{"formula": "NaHSeO4", "sg": "P21/c", "experimental value": "volume 13.01 Å³/atom (diffraction)", "xc": "DFT (PBE)", "V/N [Å3/atom]": 13.9}
{"formula": "ordered Mg0.25Cd0.5Zn0.25Te", "sg": "Cm", "xc": "DFT (PBEsol)", "orientationally averaged effective hole mass (harmonic average) [m_e]": 0.229}